DFT results

r2SCAN meta-GGA predicts that Cu$_4$S$_3$Te (Pmn2$_1$, no. 31) has a calculated band gap of 0.00 eV. strained cells' stresses (r2SCAN) predicts that SiSe (silicon monoselenide) (Cmc2$_1$, no. 36) has a longitudinal modulus, as AMSET was given it of 43 GPa. r2SCAN meta-GGA predicts that Y$_4$IrCd intermetallic (F-43m, no. 216) has a volume of 26.4 Å³ per atom. r2SCAN+rVV10 gives wurtzite-stannite CdGeLi$_2$S$_4$ a volume of 21.0 Å³ per atom. In experiments on it, the volume is 21.10 Å³/atom (296 K, diffraction). r2SCAN meta-GGA gives the titanium zinc oxide Ti$_3$Zn$_2$O (P4$_1$32, no. 213) (remark: the magnetic order is undecided) a largest atomic moment of 0.32 μB, a magnetisation of 0.23 T, a size of the spin polarisation at Fermi level of 35 % and a lead of parallel spins over the best other order of 1 meV per magnetic atom. r2SCAN meta-GGA predicts that GeLu$_5$S$_5$ (C2/m, no. 12) has a volume of 22.3 Å³ per atom. r2SCAN meta-GGA predicts that Zr2Zn2Al (Cmmm) has a volume of 17.8 Å³ per atom. HSE06 hybrid DFT gives CuGeSe$_7$Y$_3$ (P6$_3$, no. 173) a calculated least direct gap of 2.07 eV.